compound  symmetry  system  functional  remark  result  expt.
CHfN2V3  Imm2, orthorhombic  -  DFT (r2SCAN)  -  electron-phonon coupling constant λ 0.937; electrons' mean free path at 300 K 1.592 nm  -
AlNbW  Fmm2, orthorhombic  -  DFT (r2SCAN)  -  electron-phonon coupling constant λ 0.323; electrons' mean free path at 300 K 6.750 nm  -
bcc V  -  -  DFT (PBEsol)  -  electron-phonon coupling constant λ 1.575; electrons' mean free path at 300 K 1.598 nm  electron–phonon coupling constant 0.82 (inversion of superconducting tunnelling spectra)
ZrTaTiSi6  P2  -  DFT (r2SCAN)  -  electron-phonon coupling constant λ 0.272; electrons' mean free path at 300 K 13.93 nm  -
Al2CuIr  Cmme, orthorhombic  -  DFT (r2SCAN)  doubtful  electron-phonon coupling constant λ 0.193; electrons' mean free path at 300 K 59.27 nm  -
Cu2SbTe  Amm2, orthorhombic  -  DFT (r2SCAN)  -  electron-phonon coupling constant λ 0.583; electrons' mean free path at 300 K 5.718 nm  -
TaIr3Al2  P4/mmm  -  DFT (PBEsol)  doubtful  electron-phonon coupling constant λ 0.302  -
Zr2AuAg  Pmmm  on the lattice of Zr2AuZn  DFT (PBEsol)  -  electron-phonon coupling constant λ 0.741; electrons' mean free path at 300 K 3.728 nm  -
rutile-type IrO2  -  -1% uniaxial strain along [110]  DFT (PBEsol)  -  electron-phonon coupling constant λ 0.153; electrons' mean free path at 300 K 16.82 nm  -
Al5Cu  P-1, triclinic  on the lattice of AgAl5  DFT (PBEsol)  -  electron-phonon coupling constant λ 0.568; electrons' mean free path at 300 K 10.38 nm  -
N4NbTi2Zr  Pmm2, orthorhombic  on the lattice of HfZrTi2N4  DFT (PBEsol)  -  electron-phonon coupling constant λ 0.443; electrons' mean free path at 300 K 5.060 nm  -
N3Zr4  Cmmm, orthorhombic  -  DFT (PBEsol)  -  electron-phonon coupling constant λ 0.398; electrons' mean free path at 300 K 6.829 nm  -